Crystal  Symmetry  Case  Method  Result  experiment
SSe2Sr3  #164  -0.5% strain applied along the [1-100] axis  HSE06+BSE  refractive index at λ = 589 nm from the Bethe–Salpeter equation 2.471  -
Au2Mg3Zn  #65  -  r²SCAN+SOC  density of states within about 0.2 eV of the Fermi energy 0.269 states/eV per atom  -
AgAsCs2  #63  under biaxial strain of +1.5% in the (001) plane  r²SCAN+D4  lowest zone-centre optic mode frequency (negative when imaginary) 37.52 cm-1; mean electronic dielectric constant ε∞ 6.224; direction-averaged n(0) 2.495  -
trigonal BaSi2  P-3m1  +1.2% uniaxial strain along [0001]  rSCAN  theoretical energy band gap 0.00 eV  unstrained BaSi2 (Pnma): band gap = 1.24 eV (diffuse reflectance)
Ir4P4STe3  #146  under biaxial strain of +1.5% in the (0001) plane  HISS  lowest zone-centre optic mode frequency (negative when imaginary) 107.5 cm-1  -
GaBAsSb  Cc  -  LDA  V/N 19.5 Å^3/atom  -
BGa3P3Sb  #38  -  PBEsol  vL (polycrystal) 5.919 km s⁻¹; polycrystalline transverse sound velocity 3.498 km s⁻¹; Debye temperature derived from elastic moduli 428.5 K  -
AcAlLi2SSe2Te  #1  -  MACE-MPA-0 (machine-learned potential)  K0 39 GPa  -
elpasolite Cs2KScCl6  Fm-3m  -  r2SCAN  theoretical energy band gap 4.53 eV  -
GeSeSn4Te4  #160  -  PBEsol  formation energy from the elements -0.27 eV/atom  -
half-Heusler IrNbSn  -  under biaxial strain of -0.8% in the (001) plane  optB86b-vdW  V/N 19.7 Å^3/atom  -
RuYZn  #187  -  PET-OMAD-S (machine-learned potential)  GH 34.89 GPa; Young's modulus (Voigt–Reuss–Hill average) 94.15 GPa; C11 183.3 GPa; C12 123.9 GPa; C13 70.46 GPa; C33 108.3 GPa  -
BeMgSe2Te4Zn4  #8  -  PET-OMAD-S+D3(BJ) (machine-learned potential)  GH 23.35 GPa; Young's modulus (Voigt–Reuss–Hill average) 61.40 GPa; maximum phonon frequency at Γ (simulation cell) 466.3 cm-1; enthalpy of mixing ΔH_mix from the Imm2 end members BeZn2SeTe2 and MgZn2SeTe2 1.311 meV per atom; Hill-averaged Poisson ratio 0.315; vL (polycrystal) 3.998 km s⁻¹  -
F6Rb3Zn  #2  -  HSE06  theoretical energy band gap 0.00 eV  -
Bi2Rb  #227  -  PBEsol  formation energy from the elements -0.31 eV/atom  -
Sc2Te  #139  under biaxial strain of +3% in the (001) plane  r2SCAN  theoretical energy band gap 0.00 eV  -